First-principles data

| Formula | Space group | System | Method | Remark | EA [eV] | observed |
|---|---|---|---|---|---|---|
| Al₆As₄SbP (010) surface | #8 | 6.1 Å film | LDA | - | 5.16 | - |
| Sn₂PtS₄Se₂ | - | P atom occupying a Se lattice site (P_Se) in a sheet, 1 in 6 | RPBE | - | 5.60 | - |
| Mg₄CdO₅ (010) surface | #71 | 8.8 Å film | PBE | - | 2.88 | - |
| AuInSe2 | - | sheet | PBE | doubtful | 4.53 | - |
| SrPbCl4 | - | (11-20) film, about 8 Å thick ({110} on the underlying cubic axes), with Hg for the outermost Pb | PBE0@PBE | - | 3.32 | - |
| Bi₂InSbTe₆ | - | neutral Te vacancy (V_Te) (next to 1 Bi and 2 Sb) in a sheet, 20-atom cell | PBE0@PBE | doubtful | 3.99 | - |
| WS₂ | #194 | two-dimensional crystal, 2 layers | r2SCAN+rVV10 | - | 3.95 | WS2 (R3m): electron affinity 3.62 eV (film, 1 layer, inverse photoemission with UPS) |
| Mg₃SSe₂ (101̄0) surface | #164 | 9.8 Å film | r2SCAN | - | 3.44 | - |
| Sb₃N₅ (001) surface | #63 | 15.6 Å film | rSCAN | - | 5.60 | - |
| zinc-blende GaP (110) surface | - | 11.7 Å film | PBEsol | - | 4.28 | electron affinity 3.45 eV (single crystal, (110) face, cleaved surface, approximate preliminary value, photoemission) |
| Si₃H | - | neutral H vacancy (V_H) in a sheet, 32-atom cell | LDA | - | 4.61 | - |
| Al3P2As | P3m1 | (11-20) surface, 9.8 Å film | PBE+D3(BJ) | - | 4.64 | - |
| beta-GaTe | - | two-dimensional crystal, 1 layer | PBE+D3(BJ) | - | 3.81 | - |
| BiSb₃Se₂Te₄ | #8 | two-dimensional crystal, 2 layers | PBE+D3(BJ) | doubtful | 4.38 | - |
| β-Si3N4 | P63/m | (0001) surface, 5.9 Å film | PBEsol | - | 3.98 | Si3N4 (amorphous): electron affinity 2 eV |
| vacancy-ordered double perovskite Rb₂SnCl₆ (111) surface | #225 | 11.7 Å film | PBE0@PBE | - | 3.45 | - |
| β-PbF₂ (111) surface | - | 6.8 Å film | HSE06@PBE | - | 1.81 | - |
| HfSn2SSe5 | Cm | sheet, 1 layer | r2SCAN+D3(BJ) | - | 5.53 | - |
| wurtzite InP (101̄0) surface | - | 14.6 Å film | LDA | - | 4.26 | InP (cubic, F-43m): electron affinity 4.4 eV |
| In₃NP₂ (112̄0) surface | #156 | 7.9 Å film | LDA | - | 4.72 | - |
| Pb₂SeS | - | two-dimensional crystal | optB88-vdW | - | 3.06 | - |
| paratellurite (TeO₂) | - | (001)-oriented surface, 9.3 Å film | HSE06 | - | 2.47 | - |
| GeSi2N4 | P21/m | (010) surface, 7.5 Å film | HSE06@PBE | - | 4.53 | - |
| HfO2 | P42/nmc | (100) surface, 7.2 Å film | PBE | - | 2.11 | HfO2 (phase not stated): electron affinity 2.7 eV |
| wurtzite InSb (101̄0) surface | - | 8.0 Å film | r2SCAN | - | 3.84 | InSb (cubic, F-43m): electron affinity 4.59 eV |
| hexagonal La₂O₂S (112̄0) surface | - | 4.1 Å film | PBE | - | 1.80 | - |
| LiGaO₂ (110) surface | #123 | 4.2 Å film | PBE+D3(BJ) | - | 4.68 | - |
| Al₂AsSb (112̄0) surface | #156 | 4.2 Å film | PBEsol | - | 3.83 | - |
| NaNO₂ (110) surface | #44 | 14.8 Å film | PBE | - | 3.30 | - |
| Cs₂TiBrICl₄ (100) surface | #107 | 3.7 Å film | PBE | - | 4.50 | - |
| Tl₂HF | - | two-dimensional crystal | HSE03 | doubtful | 3.12 | - |
| SrS | - | (110) film, about 8 Å thick, with Ca for the outermost Sr | HSE06@PBE | - | 1.98 | - |